Computed values

Q: What does r2SCAN meta-GGA give for a neutral missing P atom (site 3 of 8) in trigonal ordered In₀.₃₇₅Ga₀.₁₂₅Al₀.₅P in P3m1, No. 156 (48-atom cell) (remark: doubtful)?
A: The theoretical widest gap in the density of states around E_F is 0.456 eV.

Q: What does vdW-DF2 give for La2AsTe in P4/mmm?
A: The density of states N(E) averaged over approximately E_F ± 0.2 eV is 0.466 states/eV per atom and the mean Fermi velocity ⟨v_F⟩ is 5.661 10⁵ m/s.

Q: What does MS-B86bl give for neutral B on the Be site (11-fold site) in tetragonal Be₄B in P4/nmm, No. 129 (40-atom cell, B-rich)?
A: The E_form is 1.2 eV.

Q: What does SevenNet-l3i5 (machine-learned potential) give for orthorhombic NbTaMo₇ in Fmm2, No. 42?
A: The bulk modulus B_0 is 248 GPa.

Q: What does N12 give for a neutral interstitial Cu atom in cubic InCr₄CoSe₈ in F4̄3m, No. 216 (28-atom cell)?
A: The density of states N(E) averaged over approximately E_F ± 0.4 eV is 0.492 states/eV per atom, the spin polarization near the Fermi level is 44.16 %, the total spin magnetic moment of the cell is 20.12 μB and the maximum local spin moment is 2.839 μB.

Task: estimate the rev-vdW-DF2 result for Sb2Te3Se2 in Cm (remark: doubtful: the cell and its end members may not have kept one structure).
Answer: mixing energy relative to Sb₂Te₅ and Sb₂Se₅ in the C2/m structure 19.55 meV per atom

Task: estimate the rVV10 result for an ultrathin sheet of monoclinic Ta₇Se₁₂ in C2/m, No. 12 (1 layer).
Answer: vacuum work function 5.4 eV

Task: estimate the HSE06 hybrid DFT result for D022 TaPd3 in I4/mmm.
Answer: density of states N(E) averaged over approximately E_F ± 0.4 eV 0.266 states/eV per atom

Q: What does r²SCAN+rVV10 give for a Rh dopant on a Si site (site 2 of 2) in monoclinic SiSe₂ in P2₁/c, No. 14 (1 in 8) (remark: doubtful: it includes the strain energy of another functional's geometry)?
A: The substitution energy is 1.9 eV.

Task: estimate the GFN1-xTB (tight binding) result for trigonal ordered Sn₀.₅Si₀.₃₇₅Ge₀.₁₂₅ in P3m1, No. 156.
Answer: volume 28 Å3/atom

Task: estimate the MACE-MPA-0 (machine-learned potential) result for the (010) surface of monoclinic La₂Ni₂Ga in C2/c, No. 15 (11.0 Å film).
Answer: γ_surf 1.0 J/m^2

Task: estimate the HSE06 hybrid DFT result for a S dopant on a N site in orthorhombic LaZrNO₂ in Pnma, No. 62 (1 in 8).
Answer: theoretical widest gap in the density of states around E_F 2.751 eV and theoretical occupied-unoccupied gap 0.000 eV
In the lab, undoped LaZrNO2 (Pnma) shows a band gap of 2.8 eV.

Task: estimate the HSEsol result for Ti substituting for Sc in a sheet of ScPS4 (1 in 6).
Answer: E_vac − E_CBM 4.2 eV

Q: What does rVV10 give for a Ge dopant on a N site in monoclinic AgNCO in P2₁/m, No. 11 (1 in 8)?
A: The total spin magnetic moment of the cell is 1 μB and the maximum local spin moment is 0.084 μB.

Task: estimate the r2SCAN meta-GGA result for the (110) surface of monoclinic La₂AuP₂O in C2/m, No. 12 (11.9 Å film).
Answer: E_vac − E_VBM 2.9 eV

Q: What does HSE06 hybrid DFT give for Zr3ScIr6In4 in Pm (remark: doubtful: it includes the strain energy of another functional's geometry)?
A: The ΔH_f is -0.8 eV atom⁻¹.

Task: estimate the SevenNet-0 (machine-learned potential) result for the (101) surface of ScNiAlN in P4/nmm (9.4 Å film).
Answer: γ_surf 1.3 J/m^2

Q: What does PET-OMAD-S (machine-learned potential) give for the (11-20) surface of Nb3VN4 in P3m1 (6.2 Å film)?
A: The γ_surf is 1.4 J/m^2.

Task: estimate the r²SCAN+D3(BJ) result for a sheet of GeAs2 in Pbam (2 layers).
Answer: E_vac − E_VBM 5.1 eV

Q: What does HSE06 hybrid DFT give for a neutral interstitial N atom in cubic CaCu₇O₁₂ in Im3̄, No. 204 (40-atom cell)?
A: The density of states N(E) averaged over approximately E_F ± 0.4 eV is 0.193 states/eV per atom.

Q: What does mBEEF give for tetragonal ordered Cs₁.₅Rb₀.₅PdH₄ in P4̄, No. 81?
A: The volume is 25 Å3/atom.

Q: What does r²SCAN+SOC give for TiPtAuCu in I-4m2?
A: The mean Fermi velocity ⟨v_F⟩ is 1.764 10⁵ m/s.

Q: What does HSE06 hybrid DFT give for a neutral missing Sr atom (site 1 of 2) in rhombohedral Sr₂RuGa in R3m, No. 160 (28-atom cell)?
A: The density of states N(E) averaged over approximately E_F ± 0.4 eV is 0.550 states/eV per atom.

Task: estimate the r2SCAN meta-GGA result for orthorhombic BaSrCdAs₂ in Cmc2₁, No. 36.
Answer: effective mass of electrons 0.15 m0

Task: estimate the r2SCAN meta-GGA result for an As dopant on a Pd site in pyrite-type PdN₂ in Pa3̄, No. 205 (25% As) (remark: doubtful).
Answer: change in cell volume per atom -9.345 %

Q: What does r2SCAN meta-GGA give for a neutral Cd vacancy (site 3 of 7) in Cd7HgSe8 in P3m1 (48-atom cell)?
A: The mean outward displacement of first-shell atoms from the defect site is -0.190 Å and the displacement d_max of the most displaced host atom is 0.255 Å.

Task: estimate the GW (G0W0 from r²SCAN) result for a Te dopant on an In site (site 1 of 2) in monoclinic InVO₄ in C2/m, No. 12 (25% Te).
Answer: theoretical widest gap in the density of states around E_F 2.194 eV and theoretical occupied-unoccupied gap 2.194 eV

Q: What does DFT-LDA give for the (11-20) surface of InBiTe2 in R-3m (9.0 Å film)?
A: The E_vac − E_VBM is 4.4 eV.

Task: estimate the BLYP result for monoclinic LiLa₂RuO₆ in P2₁/c, No. 14 (remark: not the ground state).
Answer: maximum local spin moment 1.787 μB
When it is measured, the ordered moment is 2.2 μB (powder, for Ru, neutron diffraction).

Task: estimate the HSE06 hybrid DFT result for monoclinic K₂Cu₂GeS₄ in P2/c, No. 13.
Answer: theoretical widest gap in the density of states around E_F 2.653 eV and theoretical occupied-unoccupied gap 2.653 eV
In the lab, K2Cu2GeS4 (monoclinic) shows a band gap of 2.3 eV (single crystal).

Q: What does optB86b-vdW give for Ba2CuGe2O7 in P-421m?
A: The maximum local spin moment is 0.605 μB.

Task: estimate the PBEsol+DMFT result for a Mn dopant on a Cu site in tetragonal IrCuAl₆ in P4/mmm, No. 123 (1 in 4).
Answer: maximum long-time d-shell magnetic moment in the paramagnetic phase 1.937 μB and largest instantaneous d-shell moment m_inst 2.583 μB